HSE run on CsTlSnCl5Br in Imm2, no. 44 finished: computed direct band gap = 3.653 eV
HSE run on Cd2Zn2S3Se in Cmm2, no. 35, uniaxial strain ∥ [010]: +3.6% finished: computed direct band gap = 2.188 eV
GW (G₀W₀@PBEsol) run on β-PbO2 in P42/mnm, -2.4% biaxial strain in the (100) plane (remark: doubtful: the step to a band edge, which was taken from another method's bands, may not hold here) finished: computed direct band gap = 0.545 eV
r²SCANh run on γ-Sr2GeSe4, (001) plane strained biaxially by -1.5% finished: computed direct band gap = 2.661 eV; vs measured: unstrained Sr2GeSe4 (Ama2): band gap = 2.0 eV (optical)
HSE run on RbCs2TeF in P4/mmm, no. 123 finished: computed direct band gap = 2.687 eV
HSE run on ScIn2GaN4 in C2/m, no. 12 finished: computed direct band gap = 2.424 eV
GW (G₀W₀@HSE06) run on In5ScN6 in P31m finished: computed direct band gap = 1.666 eV
HSE run on Al2BAs3 in Imm2, -0.5% biaxial strain in the (100) plane finished: computed direct band gap = 1.790 eV, E_strain = 0.693 meV/atom, average in-plane stress (σxx + σyy)/2 (tensile > 0) = -1.132 GPa
GGA-PBEsol run on In2SeI4 in I4/mmm, no. 139 finished: computed direct band gap = 0.910 eV
RS-DDH run on Sr2ScNbO6 in Fm-3m, no. 225 finished: computed direct band gap = 4.858 eV
HSE run on KTlGeCl6 in F-43m, no. 216 finished: computed direct band gap = 3.468 eV
EV93 run on Ga5In3As8 in P3m1 finished: computed direct band gap = 0.312 eV
HSE run on Ba2Ag2SeTeF2 in P4mm, no. 99, (100) plane strained biaxially by +3% finished: computed direct band gap = 1.912 eV, E_strain = 11.02 meV/atom, average in-plane stress (σxx + σyy)/2 (tensile > 0) = 2.359 GPa
HSE run on beta-B2O3 finished: computed direct band gap = 10.90 eV
DFT-LDA run on Mg3CaO4 in Pmmm, no. 47 finished: computed direct band gap = 3.993 eV
HSE06+D3(BJ) run on SrCaBi4O8 in Cm, no. 8 finished: computed direct band gap = 3.882 eV